Simulation summary

| compound | space group | case | observed | functional | remark | highest Γ-point phonon frequency [cm⁻¹] |
|---|---|---|---|---|---|---|
| CrV2CN2 | I4/mmm | - | - | PET-OMat-S (machine-learned potential) | not the ground state; without LO-TO splitting | 725 |
| Cs$_2$RbIrO$_6$ | #225 | - | - | MACE-MPA-0 (machine-learned potential) | without LO-TO splitting | 749 |
| KLuTe$_2$ | #194 | - | - | CAM-B3LYP+SOC | without LO-TO splitting | 162 |
| BaYSe$_2$H | #123 | - | - | GGA-PBEsol | without LO-TO splitting | 1369 |
| silica | #14 | -2.25% biaxial strain in the (100) plane | unstrained SiO2 (P42/mnm): highest zone-centre phonon = 966.2 cm⁻¹ (Raman) | r²SCAN | without LO-TO splitting | 1274 |
| Pd$_2$AuSn | #123 | - | - | PET-OMat-S (machine-learned potential) | without LO-TO splitting | 158 |
| Cs$_2$GeCl$_5$Br | #107 | - | - | PET-OMAD-S (machine-learned potential) | without LO-TO splitting | 297 |
| C14H10Br4FeS9 | P-1 | at 2 GPa | - | rVV10 | without LO-TO splitting | 3073 |
| Zr4P | Pm-3m | - | - | PET-OMat-S (machine-learned potential) | without LO-TO splitting | 489 |
| HfZrTaTe$_6$ | #8 | - | - | rVV10 | without LO-TO splitting | 200 |
| KCd$_2$F$_5$ | #71 | - | - | PET-MAD-S 1.6 (machine-learned potential) | without LO-TO splitting | 475 |
| Cd$_3$BN$_3$ | #123 | - | - | SevenNet-l3i5 (machine-learned potential) | without LO-TO splitting | 1592 |
| Ag$_3$Co$_3$Al | #160 | - | - | SevenNet-l3i5 (machine-learned potential) | without LO-TO splitting | 352 |
| SnPd$_2$Te$_3$Se$_3$ | #156 | - | - | MACE-MPA-0 (machine-learned potential) | without LO-TO splitting | 176 |
| W2CoAg4Cu | P4/mmm | - | - | SevenNet-0 (machine-learned potential) | without LO-TO splitting | 208 |
| Ta2Pt | I4/mcm | - | - | PET-OMat-S (machine-learned potential) | without LO-TO splitting | 263 |
| CePtZn2 | Cmcm | - | - | PET-OMat-S (machine-learned potential) | without LO-TO splitting | 185 |
| carbon dioxide | #182 | - | CO2 (alpha-CO2 (cubic), Pa-3): highest zone-centre phonon = 2344 cm⁻¹ (film, 65 K, infrared transmission spectroscopy) | GGA-PBEsol | without LO-TO splitting | 1346 |
| CsAgCdTe$_2$ | #119 | - | - | GGA-PBEsol | without LO-TO splitting | 141 |
| U$_2$NBiS$_2$ | #115 | - | - | SevenNet-0 (machine-learned potential) | without LO-TO splitting | 274 |
| AuNCO | Cmcm | - | - | LDA | without LO-TO splitting | 2174 |
| H$_6$MnO$_3$F$_3$ | #160 | - | - | PET-OMat-S (machine-learned potential) | without LO-TO splitting | 3189 |
| Na2Al2As3 | P21/c | +1.2% biaxial strain in the (010) plane | - | GGA-PBEsol | without LO-TO splitting | 369 |
| ZrTiSn2Se2 | P4mm | - | - | GGA-PBEsol | without LO-TO splitting | 266 |
| NaAg$_3$HfTe$_4$ | #215 | - | - | MACE-MPA-0 (machine-learned potential) | without LO-TO splitting | 181 |
| SnZnSe2 | P3m1 | - | - | r²SCAN+D3(BJ) | without LO-TO splitting | 266 |
| CaSi$_2$O$_5$ | #63 | - | - | MACE-MPA-0+D3(BJ) (machine-learned potential) | without LO-TO splitting | 1154 |
| Au$_8$Ag | #139 | - | - | EAM (force field) | without LO-TO splitting | 135 |
| FeRuPtAu$_5$ | #25 | - | - | SevenNet-0 (machine-learned potential) | doubtful: it relaxed to a cell whose proportions differ from the given one's by over 8%; without LO-TO splitting | 190 |
| Ba$_5$P$_2$OSe | #123 | - | - | GGA-PBEsol | without LO-TO splitting | 297 |
| Zn$_3$SeTe$_2$ | #9 | - | - | Stillinger-Weber (force field) | without LO-TO splitting | 312 |
| MnPt$_5$Sb | #123 | - | - | GGA-PBEsol | without LO-TO splitting | 211 |